## SnCO₄ (space group C2)
PBE results
directionally averaged hole effective mass (harmonic mean): 4.726 m_0

## VW2NbS8 (space group Pmm2), +1.6% biaxial strain in the (010) plane
optB88-vdW results
electronic density of states near the Fermi level (within about 0.4 eV): 0.347 states/eV per atom
spin polarization P close to the Fermi level: -11.30 %
largest on-site spin moment: 0.667 μ_B

## Al₂O₃ (space group P3₁21)
vdW-DF-C09 results
conduction-band effective mass: 0.38 m_0

## HfWCN (space group Pmn2₁), lattice parameters set to NbWCN values
r2SCAN results
electronic density of states near the Fermi level (within about 0.2 eV): 0.599 states/eV per atom

## AlCl₃, two-dimensional crystal, +2% in-plane biaxial strain
r2SCAN results
electron affinity χ: 2.04 eV

## antiperovskite Sc₃InB (space group Pm3̄m), pressurized to 12 GPa
LAK results
V/N: 18.8 Å3/atom
lab value: Sc3InB (Pm-3m) at ambient pressure: volume 18.96 Å³/atom (diffraction)

## Pb₂AlTaO₆ (space group P4/mmm)
PBEsol results
E_form: -2.37 eV/atom

## HfZr₃C₂N₂ (space group Pmm2)
PBE results
remark: doubtful: it includes the strain energy of another functional's geometry
E_form: -1.51 eV/atom